orthorhombic In2Al2P2AsSb in Pmm2 / DFT (PBE) / hole effective mass (harmonic mean over directions): 0.133 m_e / Hill shear modulus: 31.84 GPa / polycrystalline Young's modulus (Hill): 80.87 GPa / max. Γ phonon freq. (computed cell): 365.2 1/cm / energy relative to the composition-weighted average of In4P2AsSb and Al4P2AsSb in their Pmm2 forms: 15.86 meV atom⁻¹ / Poisson's ratio from the Hill-averaged bulk and shear moduli: 0.270
orthorhombic Sn3Ag2CdSc3 in Amm2 / DFT (PBEsol) (remark: doubtful) / density of states within about 0.4 eV of the Fermi energy: 0.476 states/eV per atom
1T-TiTe2, 2D form, 4 layers / r2SCAN+rVV10 / work function: 5.0 eV; vs lab value: TiTe2 (1T-CdI2 type, P-3m1): work function = 5.5 eV ((001) face, very-low-energy electron diffraction)
cubic ZrCs2I6 in Fm-3m, (111) surface, 20.0 Å film / HSE06@PBE / E_vac − E_CBM: 3.1 eV
CaZnO2 in R-3m, (11-20) surface, 6.4 Å film / r2SCAN meta-GGA / ionisation energy: 4.2 eV
monoclinic SnTiSe4 in C2/m, 2D form, 1 layer / vdW-DF-cx / calculated VBM–CBM gap: 0.0 eV
CdSiAs2, (11-20) film, about 8 Å thick (on the ordered crystal's own axes), with Sb for the outermost As / DFT (PBE) / ionisation energy: 4.7 eV
hexagonal Nb2CN in P-6m2, Sb at the Nb position, 25% Sb / DFT-LDA / density of states within about 0.4 eV of the Fermi energy: 0.435 states/eV per atom
trigonal Nb3ZrSi2C6 in P3m1 / PET-OMat-S (machine-learned potential) / Hill shear modulus: 51.95 GPa / polycrystalline Young's modulus (Hill): 141.9 GPa / C11: 272.0 GPa / C12: 114.9 GPa / C13: 117.4 GPa / C33: 348.7 GPa
HfTi4N5 in R-3m, Zr substituting for Hf, 1 in 4 / r2SCAN meta-GGA / substitutional energy: 0.0 eV
hexagonal AgAu in P-6m2, (11-20) surface, 8.8 Å film / DFT (PBE) / mean nearest-neighbour distance: 2.828 Å / film thickness (nucleus to nucleus): 7.235 Å / shortest interatomic distance: 2.768 Å
PtZnSn2 in P-3m1, (11-20) surface, 8.8 Å film / DFT (PBE) / work function: 4.4 eV
zinc-blende BP in F-43m, Si at the P position, 1 in 27 / DFT (PBEsol) (remark: doubtful: the moment doesn't fit the electron count, so bands are partly filled on this k-mesh) / cell spin magnetic moment: 0.754 μ_B / maximum site-projected spin moment: 0.024 μ_B
tetragonal Zn2SO in P4/mmm, (110) surface, 4.7 Å film / DFT (PBEsol) / mean nearest-neighbour distance: 2.140 Å / film thickness (nucleus to nucleus): 3.145 Å / shortest interatomic distance: 1.946 Å
D022 Ni3V, neutral H in an interstitial position, 36-atom cell / r2SCAN meta-GGA / density of states within about 0.4 eV of the Fermi energy: 0.720 states/eV per atom
trigonal Zn4SSeTe2 in P3m1, Cd at the Zn position (next to 1 S and 3 Te), 1 in 16 / DFT (PBE) / lattice constant a: 4.181 Å / unit-cell parameter c: 13.68 Å / average of the 4 shortest interatomic distances from the doping site: 2.686 Å / atomic volume change ΔΩ/Ω0: 1.469 %
rutile VO2, (001) surface, 7.1 Å film / DFT (PBE) / mean nearest-neighbour distance: 1.833 Å / film thickness (nucleus to nucleus): 5.657 Å / shortest interatomic distance: 1.765 Å
Zr6CN5 in Cmmm, (010) surface, 20.6 Å film / DFT (PBE) (remark: doubtful: it includes the strain energy of another functional's geometry) / surface formation energy: 1.3 J m⁻²
2H β-GaSe / PBE0@PBE / calculated VBM–CBM gap: 2.3 eV; vs lab value: band gap = 2.01 eV (295 K, photoluminescence peak)
ZrMoN2 in P-6m2 / DFT (PBE) / lowest Γ-point phonon frequency excluding acoustic modes (imaginary reported as negative): 124.1 1/cm
triclinic GaIn3Se2S4 in P1 / DFT (PBE) / mean Se–neighbor distance (4 nearest neighbors): 2.728 Å
tetragonal TaHfC2 in P4/mmm / PET-MAD-S 1.6 (machine-learned potential) / cell volume per atom: 12 Å3/atom
cubic In4AsP3 in P-43m, neutral missing As atom, 32-atom cell / r2SCAN meta-GGA (remark: doubtful) / cell spin magnetic moment: 0.333 μ_B / maximum site-projected spin moment: 0.015 μ_B
orthorhombic CuNiCo in Imm2 / PET-OMat-S (machine-learned potential) / lowest Γ-point phonon frequency excluding acoustic modes (imaginary reported as negative): 166.0 1/cm
monoclinic AlB5O in C2/m / DFT (PBEsol) / cell volume per atom: 9 Å3/atom
3R-MoS2 in R3m, sheet, 3 layers / PBE+D3(BJ) (remark: doubtful) / CBM effective mass: 0.77 m_e
PdPb2 in I4/mcm, (101) surface, 4.4 Å film / DFT-LDA / work function: 4.2 eV
tetragonal SnPbO2 in P4/nmm, 2D form, 4 layers / PBE+D3(BJ) / calculated lowest direct bandgap: 1.696 eV
tetragonal TlCu2Se2 in I4/mmm, (100) surface, 5.7 Å film / DFT (PBE) / work function: 5.1 eV
tetragonal Al2RhRu in P4/mmm, (110) surface, 10.5 Å film / r2SCAN meta-GGA / work function: 4.8 eV
ilmenite TiNiO3, (0001) surface, 4.5 Å film / r2SCAN meta-GGA (remark: not the ground state) / magnetic moment: 0.4 Bohr magnetons per atom
Si-I / DFT (PBE) / bulk modulus K: 89 GPa; vs lab value: bulk modulus = 100 GPa (cubic)